Computed values

At the DFT (r2SCAN) level, HfPd6Zn in P4/mmm shows a volume of 15.2 Å³ per atom.

At the optPBE-vdW level, NbTi2CN2 in Imm2 shows a volume of 10.3 Å³ per atom.

At the optB88-vdW level, AgBaP in P63/mmc shows a volume of 26.7 Å³ per atom. When AgBaP (P63/mmc) is measured, the volume is 25.76 Å³/atom (diffraction).

At the DFT (r2SCAN) level, BiRhHf in F-43m shows a volume of 21.6 Å³ per atom.

At the DFT (r2SCAN) level, Ga3Al2N4P in Cm shows a volume of 12.4 Å³ per atom.

According to r²SCAN+D3(BJ), TiPtS2Se2 in P-3m1 (at 4.5 GPa) has a volume of 18.5 Å³ per atom.

At the DFT (PBEsol) level, MgAu2SiSe2Te2 in C2 shows a volume of 26.2 Å³ per atom.

According to DFT (LDA), cadmium selenide in Fm-3m (at 0.5 GPa) has a volume of 21.3 Å³ per atom. Measurements on CdSe (P63mc) at ambient pressure find a volume of 28.05 Å³/atom (diffraction).